DFT results

## CdHgS2 (P21/m)
rev-vdW-DF2 results
atomic volume: 24.9 Å³ per atom

## C8H8OSe2 (P-1), pressurized to 2 GPa
r2SCAN+rVV10 results
atomic volume: 9.6 Å³ per atom

## ramsdellite TiO2 (Pnma), uniaxial [001] strain of -2.4%
DFT-PBEsol results
remark: doubtful: the cell may not be fully relaxed
atomic volume: 11.2 Å³ per atom
experimental value: unstrained TiO2 (Pnma): volume = 11.43 Å³/atom (diffraction)

## ordered Cd0.4Zn0.6S0.6Se0.4 (R3m), uniaxial [0001] strain of +0.8%
Stillinger-Weber (force field) results
atomic volume: 23.1 Å³ per atom

## GaMnHf (I4mm)
MACE-MPA-0 (machine-learned potential) results
remark: doubtful: it relaxed to a cell whose proportions differ from the given one's by over 8%
atomic volume: 16.3 Å³ per atom

## ordered In4Al0.5Ga0.5P3Bi2 (C2)
DFT-PBEsol results
atomic volume: 28.8 Å³ per atom

## Ba2LaTaO6 (R-3), +0.75% uniaxial strain along [1-100]
DFT-HSE06 results
atomic volume: 16.1 Å³ per atom

## CoPt (Pmma), at 20 GPa
DFT-HSE06 results
atomic volume: 12.9 Å³ per atom
experimental value: CoPt (P4/mmm) at ambient pressure: volume = 13.34 Å³/atom (diffraction)

## CHN (I4mm)
optB88-vdW results
atomic volume: 12.6 Å³ per atom

## YRuPO (P4/nmm), +1% biaxial strain in the (001) plane
SevenNet-0 (machine-learned potential) results
atomic volume: 15.9 Å³ per atom

## YLu3Cu4C4 (Cmmm)
DFT-PBEsol results
atomic volume: 14.7 Å³ per atom

## C (C2/m)
SCC-DFTB (tight binding) results
atomic volume: 6.1 Å³ per atom
experimental value: C (Fd-3m): volume = 5.67 Å³/atom (diffraction)

## BiSrCs (P4/nmm), pressurized to 1 GPa
DFT-HSE06 results
atomic volume: 47.7 Å³ per atom

## CaCu (Pm-3m)
DFT-PBEsol results
atomic volume: 21.4 Å³ per atom

## BiSb3S3Te3 (Imm2)
MACE-MPA-0 (machine-learned potential) results
remark: doubtful: it relaxed to a cell whose proportions differ from the given one's by over 8%
atomic volume: 28.8 Å³ per atom

## SnTe2 (Pa-3)
SG4 results
atomic volume: 34.1 Å³ per atom